How well do first-principles methods describe Rb2KBiF6 (Fm-3m)?

### Lattice constant a
| source | value | notes |
|---|---|---|
| PBEsol | 9.47 Å | calculated |
| lab | 9.369 Å | diffraction |

### Volume
| source | value | notes |
|---|---|---|
| r2SCAN | 21.34 Å³/atom | calculated |
| LDA | 20.06 Å³/atom | calculated |
| HSE06 | 21.94 Å³/atom | calculated |
| WC | 21.46 Å³/atom | calculated |
| PBEsol | 21.23 Å³/atom | calculated |
| PET-OMat-S (machine-learned potential) | 22.44 Å³/atom | calculated |
| PBE | 22.52 Å³/atom | calculated |
| lab | 20.56 Å³/atom | diffraction |